| Compound | Space group | System | Functional | Remark | Result | experiment |
|---|---|---|---|---|---|---|
| Ga2AlP3 | Cc, #9 | under uniaxial strain of +0.75% in the [001] direction | SevenNet-0 (machine-learned potential) | - | energy relative to the unstrained cell 0.303 meV/atom; uniaxial stress, positive in tension 0.621 GPa | - |
| AlBNP | P-6m2, #187 | (0001)-plane biaxial strain: -2.4%, cell clamped out of plane | PBE+D3(BJ) | - | calculated band gap 0.63 eV | - |
| Mg3ZnO4 | R-3m, #166 | - | PBE+D3 | doubtful: it includes the strain energy of another functional's geometry | energy relative to the P3m1 structure -65.97 meV/atom | - |
| PbCdI4 | R-3m, #166 | - | PBE+D3(BJ) | - | elastic constant C13 8.58 GPa; elastic constant C33 20.77 GPa; elastic constant C44 5.62 GPa; Poisson's ratio (Hill average) 0.298 | - |
| Ti2PdNiSi4 | Pm, #6 | pressure: 4.5 GPa | AM05 | - | density of states within about 0.2 eV of the Fermi level 0.441 states/eV per atom | - |
| ZrSiO4 | Cmmm, #65 | pressure: 3 GPa | HSE06@PBE | - | calculated smallest direct gap 3.424 eV | - |
| HfZr | P-6m2, #187 | under biaxial strain of +1% in the (0001) plane | SevenNet-l3i5 (machine-learned potential) | - | volume 23.2 Å³/atom | - |
| TiSe2 | P-3m1 | on the lattice of HfSe2 | PBE+D3(BJ) | - | mean distance to the nearest neighbour 2.601 Å; mean distance from the Ti site to its 6 nearest neighbours 2.601 Å | - |
| CsAgF2 | P4/mmm, #123 | - | DFT (PBE) | - | volume 22.9 Å³/atom | - |
| Mo3VTe8 | P-6m2, #187 | - | r2SCAN meta-GGA | - | magnetic moment 0.08 μB/atom | - |
| CdO | Fm-3m, #225 | - | DFT (PBEsol) | - | volume 12.9 Å³/atom | volume 12.95 Å³/atom (diffraction) |
| Ba4Nb2O9 | P63/m, #176 | (0001)-plane biaxial strain: +2.4%, cell clamped out of plane | DFT (PBEsol) | - | mean in-plane stress, positive in tension 4.586 GPa | - |
| Co2NiSi6 | P-3m1, #164 | (0001)-plane biaxial strain: -1.5%, cell clamped out of plane | PET-OMat-S (machine-learned potential) | - | energy relative to the unstrained cell 7.499 meV/atom; mean in-plane stress, positive in tension -6.509 GPa | - |
| GeSi3C3Sn | Pmm2 | +1.5% uniaxial strain along [100] | DFT (PBE) | - | lattice constant a 3.185 Å; lattice constant b 7.368 Å; lattice constant c 4.746 Å; density 4.646 g/cm³; mean distance to the nearest neighbour 2.032 Å; shortest distance from Si to its first shell of neighbours 1.903 Å | - |
| Nb2W2S7Se | Pm, #6 | under uniaxial strain of -2.4% in the [100] direction | PBE+D3(BJ) | - | energy relative to the unstrained cell 6.253 meV/atom; uniaxial stress, positive in tension -4.605 GPa | - |
| Ga3P2As | Cm, #8 | - | r2SCAN meta-GGA | - | electron effective mass 0.18 m_e | - |
| Hf4ZrC5 | I4/mmm, #139 | (001)-plane biaxial strain: +1.5%, cell clamped out of plane | LDA (VWN) | - | density of states within about 0.2 eV of the Fermi level 0.141 states/eV per atom | - |
| WMoS2Te2 | P-6m2, #187 | under uniaxial strain of -3% in the [1-100] direction | rVV10 | - | lowest optical phonon at the zone centre (negative if imaginary) 22.92 cm⁻¹ | - |
| CaMgF4 | P4/mmm, #123 | - | WC | - | calculated band gap 6.09 eV | - |
| Hg2SSe | P3m1, #156 | - | PBEsol+D3 | - | lowest optical phonon at the zone centre (negative if imaginary) 10.41 cm⁻¹ | - |
| NaAlTe2 | I4/mcm, #140 | under uniaxial strain of +3% in the [100] direction | DFT (PBEsol) | - | volume 28.0 Å³/atom | - |
| Zr2HfCN2 | P3m1, #156 | - | MACE-MPA-0 (machine-learned potential) | - | formation energy -1.53 eV/atom | - |
| Ta4Al3Ru | Im-3m, #229 | constrained to the Sc4Al3Ru lattice | r2SCAN meta-GGA | - | density of states within about 0.2 eV of the Fermi level 1.071 states/eV per atom; elastic constant C11 35.38 GPa; elastic constant C12 142.0 GPa; elastic constant C44 7.30 GPa | - |
| Ba2ZrSnO6 | P4/mmm | - | DFT (PBE) | - | formation energy -2.70 eV/atom | - |
| Sn2GeSiO8 | Pmmm | +4.5% shear strain between [010] and [100] | DFT (PBEsol) | - | mean distance to the nearest neighbour 1.901 Å; shortest distance from O to its first shell of neighbours 1.811 Å; longest distance from O to its first shell of neighbours 2.064 Å | - |
| FePtGeSi | P21, #4 | - | r2SCAN+rVV10 | doubtful: it includes the strain energy of another functional's geometry | formation energy -0.10 eV/atom | - |
| CO2 | P3221, #154 | - | PW91 | - | volume 7.4 Å³/atom | CO2 (Pa-3): volume 14.82 Å³/atom (150 K, diffraction) |
| CsLiClBr | R3m, #160 | - | DFT (PBE) | - | electron effective mass 0.41 m_e | - |
| Ga4TeSe2S | P3m1, #156 | - | GW (G0W0 from PBEsol) | - | calculated band gap 1.05 eV | - |
| ScInN2 | Pmm2, #25 | under biaxial strain of +0.75% in the (001) plane | MACE-MPA-0 (machine-learned potential) | - | volume 12.3 Å³/atom | - |
| HfTiSe4 | Pc | - | DFT (PBEsol) | - | calculated band gap 0.26 eV | - |
| rock salt BaTe | Fm-3m, #225 | uniaxial ε_[111] = -4.5%, ε⊥ = 0 | GW (G0W0 from PBE) | - | calculated band gap 2.29 eV | - |